{"formula": "anatase (TiO₂)", "case": "+4.5% biaxial strain in the (110) plane", "xc": "DFT (PBEsol)", "calculated direct band gap [eV]": 2.189, "lab value": "unstrained TiO2 (anatase, I41/amd): smallest direct gap 3.5 eV"}
{"formula": "MoMgN₂", "sg": "#194", "case": "at 12 GPa", "xc": "WC", "calculated direct band gap [eV]": 1.662}
{"formula": "fluorite CdF₂", "sg": "#225", "case": "+2.25% biaxial strain in the (001) plane", "xc": "DFT (PBE)", "cell volume per atom [Å3/atom]": 14.2, "lab value": "unstrained CdF2 (Fm-3m): volume 13.03 Å³/atom (diffraction)"}
{"formula": "Ti", "sg": "#191", "case": "+0.5% uniaxial strain along [1-100]", "xc": "EAM (force field)", "strain-induced change in total energy [meV/atom]": 0.168, "stress along the uniaxial loading direction (positive for tension) [GPa]": 0.591}
{"formula": "Ga₂Se₃", "sg": "#167", "xc": "PBE+D3", "remark": "doubtful", "electronic DOS in a window of about ±0.2 eV centered on the Fermi energy [states/eV per atom]": 0.021}
{"formula": "Nb₂TaZrN₄", "sg": "#99", "xc": "r2SCAN meta-GGA", "cell volume per atom [Å3/atom]": 11.0}
{"formula": "zinc-blende ZnO", "case": "at 9 GPa", "xc": "DFT (PBEsol)", "bulk modulus B [GPa]": 186, "lab value": "ZnO (hexagonal, P63mc) at ambient pressure: bulk modulus 143 GPa (polycrystal, 293 K)"}
{"formula": "PtZn", "sg": "#187", "case": "on the lattice of LiPt", "xc": "r2SCAN meta-GGA", "softest optical mode frequency at q = 0 (negative if unstable) [cm^-1]": 118.8, "phonon contribution to the basal-plane electrical resistivity at room temperature [μΩ cm]": 6.309, "phonon contribution to the c-axis resistivity at room temperature [μΩ cm]": 4.066, "electron mean free path λ (300 K) [nm]": 15.10}
{"formula": "wurtzite AlN", "sg": "P63mc", "xc": "DFT (PBEsol)", "calculated direct band gap [eV]": 4.107, "lab value": "band gap 6.2 eV (adamantine, 300 K)"}
{"formula": "AlCo₂Mo", "sg": "#123", "case": "on the lattice of NbCo2Al", "xc": "DFT (PBEsol)", "phonon contribution to the basal-plane electrical resistivity at room temperature [μΩ cm]": 18.95, "phonon contribution to the c-axis resistivity at room temperature [μΩ cm]": 11.20, "electron mean free path λ (300 K) [nm]": 9.946}
{"formula": "B19 MoIr", "sg": "Pmma", "xc": "PBEsol+SOC", "electronic DOS in a window of about ±0.2 eV centered on the Fermi energy [states/eV per atom]": 0.693, "Fermi-surface average of v_F [10⁵ m/s]": 5.339}
{"formula": "wurtzite SiC", "case": "+2.4% uniaxial strain along [0001]", "xc": "DFT-LDA", "calculated energy band gap [eV]": 2.05, "lab value": "unstrained SiC (2H, P63mc): band gap 3.3 eV (indirect)"}
{"formula": "B2 ScAg", "sg": "Pm-3m", "xc": "DFT (PBE)", "remark": "doubtful", "Fermi-surface average of v_F [10⁵ m/s]": 4.330}
{"formula": "BN", "sg": "F-43m", "xc": "GLLB-SC", "electron effective mass [m_e]": 0.39}
{"formula": "sphalerite (ZnS)", "case": "+2.4% biaxial strain in the (001) plane", "xc": "r²SCAN+D3(BJ)", "directional harmonic mean hole mass ⟨1/m_h*⟩⁻¹ [m_e]": 0.398, "strain-induced change in total energy [meV/atom]": 6.151, "average of the two in-plane principal stresses (tension taken as positive) [GPa]": 2.155, "lab value": "unstrained ZnS (zincblende, F-43m): hole mass 0.59 m_e (300 K)"}
{"formula": "GaN", "case": "at 3 GPa", "xc": "HSE06@PBE", "calculated energy band gap [eV]": 3.32, "lab value": "GaN (2H, P63mc) at ambient pressure: band gap 3.4 eV"}
{"formula": "MgRu", "sg": "#187", "xc": "PET-MAD-S 1.6 (machine-learned potential)", "remark": "without LO-TO splitting", "maximum zone-center phonon frequency (no LO-TO splitting) [cm^-1]": 322}
{"formula": "ordered Hg₀.₅Zn₀.₅Se₀.₅Te₀.₅", "sg": "#160", "xc": "Stillinger-Weber (force field)", "cell volume per atom [Å3/atom]": 27.7}
{"formula": "alpha-quartz SiO₂", "sg": "#152", "case": "-1% biaxial strain in the (0001) plane", "xc": "PBE+D3(BJ)", "remark": "doubtful", "directional harmonic mean hole mass ⟨1/m_h*⟩⁻¹ [m_e]": 3.322}
{"formula": "cubic Laves phase Zn₂Zr", "case": "-3% uniaxial strain along [001], other dimensions held", "xc": "DFT (PBEsol)", "remark": "doubtful: the k-mesh, or the interpolation on it, may be too coarse", "e-ph coupling constant": 0.735}
{"formula": "Cd4TeSe3", "sg": "P-43m", "xc": "DFT (PBEsol)", "ρ [g/cm3]": 5.694, "average nearest-neighbor distance ⟨d_NN⟩ [Å]": 2.667, "cell parameter a [Å]": 6.192, "average bond length from Te to its 4 closest atoms [Å]": 2.773, "average bond length from Se to its 4 closest atoms [Å]": 2.652}
{"formula": "B3 BeTe", "case": "-2% uniaxial strain along [111]", "xc": "GW (G0W0 from PBE)", "calculated direct band gap [eV]": 4.399, "lab value": "unstrained BeTe (F-43m): smallest direct gap 4.1 eV (298 K)"}
{"formula": "AlNb₂C MAX phase", "sg": "#194", "case": "+1.2% uniaxial strain along [0001]", "xc": "DFT (PBEsol)", "phonon contribution to the basal-plane electrical resistivity at room temperature [μΩ cm]": 11.93, "phonon contribution to the c-axis resistivity at room temperature [μΩ cm]": 57.08, "e-ph coupling constant": 0.340, "electron mean free path λ (300 K) [nm]": 8.726, "lab value": "unstrained AlNb2C (P63/mmc): resistivity 29 μΩ cm (300 K), resistivity 29 μΩ cm (300 K)"}
{"formula": "AlAs", "case": "-0.8% biaxial strain in the (110) plane", "xc": "DFT (PBEsol)", "directional harmonic mean hole mass ⟨1/m_h*⟩⁻¹ [m_e]": 0.236, "Hill shear modulus [GPa]": 39.99, "Hill Young's modulus E_H [GPa]": 102.0, "strain-induced change in total energy [meV/atom]": 1.383, "average of the two in-plane principal stresses (tension taken as positive) [GPa]": -1.203, "lab value": "unstrained AlAs (F-43m): shear modulus 44 GPa, Young's modulus 116 GPa"}